1. SmLaRh$_{2}$Pt$_{2}$ (Imm2), +3% biaxial (001) strain at constant perpendicular cell length: MACE-MPA-0 (machine-learned potential) energy relative to the unstrained cell 30.59 meV/atom, mean in-plane stress, positive in tension 7.797 GPa
2. InAuSb$_{2}$ (R3m): DFT-PBE bulk modulus 45 GPa
3. Sn2S3Se (P3m1): PBE+D3(BJ) volume 22 Å³/atom
4. ordered Mg$_{0.75}$Zn$_{0.25}$S (Pm$\bar{3}$m), -0.75% (001) biaxial strain: RPBE (remark: without LO-TO splitting) highest zone-center phonon 300 cm-1
5. HfZrS$_{2}$Se$_{2}$, freestanding sheet: DFT-PBEsol electron affinity 5.2 eV
6. Bi (Im-3m): DFT-PBEsol calculated band gap 0.0 eV [lab value: Bi (phase not stated): band gap = 0.8 eV (monolayer, planar honeycomb bonded to SiC(0001), topologically nontrivial gap)]
7. Fe$_{3}$Co$_{2}$Pt (P2/m): DFT-PBE calculated band gap 0.0 eV
8. SrPbTiSnO$_{6}$ (R3m), under uniaxial strain of -1.5% in the [0001] direction: DFT-PBE mean transverse strain 0.370 %
9. TaIrTe$_{4}$, freestanding sheet: DFT-PBE work function 4.4 eV
10. C15 ScIr$_{2}$ (Fd$\bar{3}$m), +0.8% (110) biaxial strain: MACE-MPA-0 (machine-learned potential) volume 17 Å³/atom [lab value: unstrained ScIr2 (Fd-3m): volume = 16.53 Å³/atom (diffraction)]
11. TaHfMoC$_{3}$ (P3m1), with the lattice vectors of TaWMoC$_{3}$: DFT (r2SCAN) calculated band gap 0.0 eV
12. rhodochrosite (MnCO3) (R-3c), +3% shear strain between [0001] and [11-20]: DFT-PBE (remark: not the ground state) largest spin moment on one atom 4.217 μB, energy relative to the unstrained cell 1.057 meV/atom, shear stress 1.069 GPa [lab value: unstrained MnCO3 (calcite, R-3c): ordered moment = 5 μB (for Mn)]
13. CaSrTi2O6 (Pmm2), +2.25% uniaxial strain along [100], other dimensions held: r2SCANh calculated band gap 3.3 eV
14. SnWO$_{5}$ (Pmm2): DFT-PBE volume 13 Å³/atom
15. VMoO5, sheet, +2% uniaxial strain in its plane, at right angles to a shortest lattice vector: DFT (r2SCAN) (remark: doubtful) magnetic moment 0.1 μB/atom
16. Na2KS3 (Amm2): DFT-PBE volume 26 Å³/atom
17. rock-salt SnSb: DFT (LDA) density of states within about 0.2 eV of the Fermi level 0.449 states/eV per atom, mean Fermi velocity 13.52 10⁵ m/s, Drude plasma energy (mean over directions) 8.984 eV, resistivity times mean free path, ρλ (mean over directions) 8.740 10⁻¹⁶ Ω m²
18. MgZnSSe (P3m1), under 6 GPa: PBEsol+U electron effective mass 0.20 m_e
19. Al4As3Sb (P3m1): DFT-PBE calculated band gap 0.6 eV
20. Ti3Nb2Cu5 (P3m1): LDA (VWN) density of states within about 0.2 eV of the Fermi level 0.996 states/eV per atom
21. GeGa$_{2}$Te$_{4}$ (R3m), +1.6% biaxial (0001) strain at constant perpendicular cell length: rev-vdW-DF2 (remark: doubtful) density of states within about 0.2 eV of the Fermi level 0.278 states/eV per atom
22. V$_{2}$CN (P4/mmm): DFT-PBE density of states within about 0.2 eV of the Fermi level 0.673 states/eV per atom, mean Fermi velocity 4.431 10⁵ m/s
23. ordered Hf$_{0.5}$Zr$_{0.5}$O$_{2}$ (P$\bar{4}$m2): DFT-PBEsol calculated smallest direct gap 4.363 eV
24. TiVSi$_{4}$ (P2$_{1}$/m): DFT (r2SCAN) volume 14 Å³/atom
25. GeS, freestanding sheet, with the lattice vectors of GeSe: DFT-PBEsol electron affinity 3.6 eV
26. SeS$_{2}$ (C2), -1% (010) biaxial strain: PBE+D3(BJ) calculated smallest direct gap 1.672 eV
27. wurtzite GaAs: PBE+D3 elastic Debye temperature 323.2 K [lab value: GaAs (zincblende, F-43m): Debye temperature = 355 K]
28. Pt (Fm$\bar{3}$m): DFT-PBE bulk modulus 249 GPa [lab value: bulk modulus = 280 GPa]
29. AgBiPCl, freestanding sheet, both in-plane lattice constants changed by +2%: MACE-MPA-0 (machine-learned potential) energy relative to the unstrained cell 2.631 meV/atom, mean in-plane stress, positive in tension 0.605 N/m
30. ScNbO4 (P-4m2): DFT-PBEsol hole mass (harmonic mean over directions) 1.274 m_e
31. hexagonal DyH$_{3}$O$_{3}$: DFT-PBE volume 9 Å³/atom [lab value: volume = 8.74 Å³/atom (diffraction)]
32. AgCuTcCl6 (R3): PET-OMat-S (machine-learned potential) (remark: doubtful: it includes the strain energy of another functional's geometry) formation energy -0.8 eV/atom